- FeSi-type CoSi, biaxially strained by -4.5% in the (001) plane: PET-OMat-S+D3(BJ) (machine-learned potential) (remark: without LO-TO splitting) highest phonon wavenumber at q = 0 (without LO–TO splitting) 519 cm-1 [experimental value: unstrained CoSi (P213): highest zone-centre phonon = 420 cm⁻¹ (single crystal, infrared reflectivity)]
- beta-Sn3N4: DFT (PBEsol) (remark: without LO-TO splitting) highest phonon wavenumber at q = 0 (without LO–TO splitting) 761 cm-1
- BC2N (Pmm2), +4.5% axial strain along [010] at fixed cross-section: DFT (PBE) (remark: without LO-TO splitting) highest phonon wavenumber at q = 0 (without LO–TO splitting) 1216 cm-1
- Zr2InN2 (I4/mmm), under an applied pressure of 2 GPa: DFT (LDA) (remark: without LO-TO splitting) highest phonon wavenumber at q = 0 (without LO–TO splitting) 601 cm-1
- HgAg3 (Pm-3m): DFT (PBE) (remark: without LO-TO splitting) highest phonon wavenumber at q = 0 (without LO–TO splitting) 133 cm-1
- VTeSe, sheet, on the lattice of NbTeSe: MACE-MPA-0 (machine-learned potential) (remark: without LO-TO splitting) highest phonon wavenumber at q = 0 (without LO–TO splitting) 259 cm-1
- Li3Ta2NbO9 (P-3m1): SevenNet-l3i5 (machine-learned potential) (remark: without LO-TO splitting) highest phonon wavenumber at q = 0 (without LO–TO splitting) 959 cm-1
- Nb6BiSb (Pm-3): PET-MAD-S 1.6 (machine-learned potential) (remark: without LO-TO splitting) highest phonon wavenumber at q = 0 (without LO–TO splitting) 224 cm-1
- InBNSb (P3m1): DFT (PBEsol) (remark: without LO-TO splitting) highest phonon wavenumber at q = 0 (without LO–TO splitting) 852 cm-1
- ordered CdSe0.5Te0.5 (P3m1), biaxially strained by +1.5% in the (0001) plane: PET-OMat-S (machine-learned potential) (remark: without LO-TO splitting) highest phonon wavenumber at q = 0 (without LO–TO splitting) 161 cm-1
- Al3PAs2 (P6_3mc): PET-OMat-S+D3(BJ) (machine-learned potential) (remark: without LO-TO splitting) highest phonon wavenumber at q = 0 (without LO–TO splitting) 458 cm-1
- CaAg2GeO4 (I-42m): MACE-MPA-0 (machine-learned potential) (remark: without LO-TO splitting) highest phonon wavenumber at q = 0 (without LO–TO splitting) 665 cm-1
- h-BN (P63/mmc), +2% uniaxial strain along [1-100]: rev-vdW-DF2 (remark: without LO-TO splitting) highest phonon wavenumber at q = 0 (without LO–TO splitting) 1318 cm-1 [experimental value: unstrained BN (hexagonal, AA' stacking, P63/mmc): highest zone-centre phonon = 1367 cm⁻¹ (infrared spectroscopy)]
- wurtzite InN (P63mc), -2.25% biaxial strain in the (10-10) plane, other dimensions held: PET-MAD-S 1.6+D3(BJ) (machine-learned potential) (remark: without LO-TO splitting) highest phonon wavenumber at q = 0 (without LO–TO splitting) 612 cm-1 [experimental value: InN (F-43m): highest zone-centre phonon = 457 cm⁻¹ (film, Raman scattering)]
- Ge3Si (P-6m2), +2% uniaxial strain along [0001]: DFT (PBEsol) (remark: without LO-TO splitting) highest phonon wavenumber at q = 0 (without LO–TO splitting) 438 cm-1
- CTiO4 (F-43m): AM05 (remark: without LO-TO splitting) highest phonon wavenumber at q = 0 (without LO–TO splitting) 1150 cm-1
- RbCdBr3 (Pm-3m): DFT (PBEsol) (remark: without LO-TO splitting) highest phonon wavenumber at q = 0 (without LO–TO splitting) 163 cm-1
- NbGe2 (I4/mmm): PET-MAD-S 1.6 (machine-learned potential) (remark: without LO-TO splitting) highest phonon wavenumber at q = 0 (without LO–TO splitting) 208 cm-1
- CuBiPCl (P3m1): PBE+D3(BJ) (remark: without LO-TO splitting) highest phonon wavenumber at q = 0 (without LO–TO splitting) 287 cm-1
- BaPbZr2O6 (I-42m): MACE-MPA-0 (machine-learned potential) (remark: without LO-TO splitting) highest phonon wavenumber at q = 0 (without LO–TO splitting) 743 cm-1
- K2AgSbCl6 (Fm-3m), under an applied pressure of 4 GPa: DFT (PBEsol) (remark: without LO-TO splitting) highest phonon wavenumber at q = 0 (without LO–TO splitting) 335 cm-1
- ordered Cd0.75Zn0.25S (P-43m), [001]–[110] shear strain: +3%: DFT (PBEsol) (remark: without LO-TO splitting) highest phonon wavenumber at q = 0 (without LO–TO splitting) 298 cm-1
- ordered InSe0.75S0.25 (P3m1): PBE+D3(BJ) (remark: without LO-TO splitting) highest phonon wavenumber at q = 0 (without LO–TO splitting) 262 cm-1
- K5NaS3 (P-62m): vdW-DF2 (remark: without LO-TO splitting) highest phonon wavenumber at q = 0 (without LO–TO splitting) 297 cm-1
- TiCo2Pd (P4mm): MACE-MPA-0 (machine-learned potential) (remark: without LO-TO splitting) highest phonon wavenumber at q = 0 (without LO–TO splitting) 224 cm-1
- YNi2Si2 (I4/mmm): DFT (PBEsol) (remark: without LO-TO splitting) highest phonon wavenumber at q = 0 (without LO–TO splitting) 400 cm-1
- zinc-blende Si0.5Ge0.5, biaxially strained by +3.6% in the (110) plane: Tersoff (force field) (remark: without LO-TO splitting) highest phonon wavenumber at q = 0 (without LO–TO splitting) 431 cm-1 [experimental value: Si0.5Ge0.5 (diamond-type random alloy, Fd-3m): highest zone-centre phonon = 490 cm⁻¹ (film, 300 K, Raman scattering)]
- TiCoAgAl (P4mm), biaxially strained by -1.2% in the (001) plane: MACE-MPA-0 (machine-learned potential) (remark: without LO-TO splitting) highest phonon wavenumber at q = 0 (without LO–TO splitting) 291 cm-1
- AlB2N3 (P6_3/mmc), under an applied pressure of 6 GPa: PBE+D3(BJ) (remark: without LO-TO splitting) highest phonon wavenumber at q = 0 (without LO–TO splitting) 1453 cm-1
- NaBrF6 (R-3): DFT (PBEsol) (remark: without LO-TO splitting) highest phonon wavenumber at q = 0 (without LO–TO splitting) 559 cm-1
- B2 CoAl (Pm-3m), biaxially strained by +0.5% in the (001) plane: DFT (PBE) (remark: without LO-TO splitting) highest phonon wavenumber at q = 0 (without LO–TO splitting) 324 cm-1
- SnS2 (Ibam): r2SCAN+D3(BJ) (remark: without LO-TO splitting) highest phonon wavenumber at q = 0 (without LO–TO splitting) 402 cm-1 [experimental value: SnS2 (P-3m1): highest zone-centre phonon = 339 cm⁻¹ (single crystal, room-temperature far-infrared reflectivity)]